Calculations on monoclinic ordered K₀.₅Na₀.₅Pt₂Se₁.₅S₁.₅ (Cm, #8) (biaxially strained by +1.6% in the (001) plane, cell otherwise fixed) with GGA-PBE yield an average nearest-neighbor distance of 2.526 Å, a minimum first-shell distance around Na of 3.046 Å and a distance from Na to its farthest first-shell neighbor of 3.125 Å.

With GGA-PBEsol, we obtain for tetragonal CoCuAl₃ (I4mm, #107) (under biaxial strain of -1% in the (001) plane) a theoretical band-gap energy of 0.0 eV.

With DFT-LDA, we obtain for hexagonal MnRu₃B₂C₂ (P6̄m2, #187) a formation enthalpy of 0.2 eV atom⁻¹.

Calculations on Ba2Sr2Co3F14 (P-62m) with PBE+U yield a magnetic moment of 0.1 μ_B/atom.

Calculations on Pb2HfTiO6 (Amm2) with GGA-PBEsol yield a theoretical smallest direct gap of 2.683 eV.

With PET-MAD-S 1.6 (machine-learned potential), we obtain for rhombohedral HgSnN₂ (R3m, #160) (+2.4% uniaxial strain parallel to [112̄0]) a ΔE vs. the undeformed cell of 2.280 meV/atom and an applied uniaxial stress (σ > 0 for tension) of 1.760 GPa.

Calculations on corundum-type Ti2O3 (R-3c) with SevenNet-l3i5 (machine-learned potential) yield a formation enthalpy of -2.9 eV atom⁻¹. Measurements on it find a formation enthalpy of -3.18 eV/atom (298 K).

Calculations on monoclinic GaAlO₃ (+1.6% uniaxial strain parallel to [100]) with GGA-PBEsol yield a theoretical band-gap energy of 3.3 eV. In experiments on GaAlO3 (alloy, R-3c), the band gap is 6.45 eV (film, XPS energy-loss onset).

Calculations on rhombohedral ordered ScIn₀.₅Ga₀.₅O₃ (R3, #146) (biaxially strained by +1.5% in the (0001) plane, cell otherwise fixed) with MACE-MPA-0 (machine-learned potential) yield a ΔE vs. the undeformed cell of 6.737 meV/atom and a ⟨σ∥⟩ (tension positive) of 5.894 GPa.

With GGA-PBEsol, we obtain for a 2D sheet of VCrCl₆ (-0.5% in-plane uniaxial strain perpendicular to the shortest lattice vector) a work function of 5.8 eV.

Calculations on rhombohedral ScLaBiFeO₆ (R3, #146) (under uniaxial strain of +1.5% in the [0001] direction, other dimensions fixed) with GGA-PBEsol (remark: not the ground state) yield a theoretical band-gap energy of 0.9 eV.

Calculations on monoclinic Ru₂PtNi (P2/m, #10) (pressure: 3 GPa) with GGA-PBE yield an a-axis lattice constant of 4.585 Å, a cell length b of 2.682 Å, a lattice constant c of 4.635 Å, a density ρ of 14.04 g/cc, an average nearest-neighbor distance of 2.656 Å and a minimum first-shell distance around Ni of 2.656 Å.

With GGA-PBE, we obtain for orthorhombic Ga₂SiO₅ (Pnma, #62) an effective mass of electrons of 0.34 mₑ.

Calculations on hexagonal IrCuAl₆ (P6̄m2, #187) (pressure: 3 GPa) with r²SCAN yield an average DOS within approximately ±0.2 eV of the Fermi level of 0.296 states/eV per atom.

Calculations on orthorhombic TiGeSi₂O₈ (Immm, #71) (under biaxial strain of -2% in the (100) plane) with r²SCAN yield an a-axis lattice constant of 5.669 Å, a cell length b of 5.999 Å, a lattice constant c of 6.074 Å, a density ρ of 4.898 g/cc, an average nearest-neighbor distance of 1.794 Å and a minimum first-shell distance around O of 1.750 Å.

Calculations on orthorhombic Mg₂ZnO₃ (Immm, #71) (under biaxial strain of +1% in the (010) plane) with rigid-ion Morse (force field) yield a ΔE vs. the undeformed cell of 1.863 meV/atom and a ⟨σ∥⟩ (tension positive) of 3.097 GPa.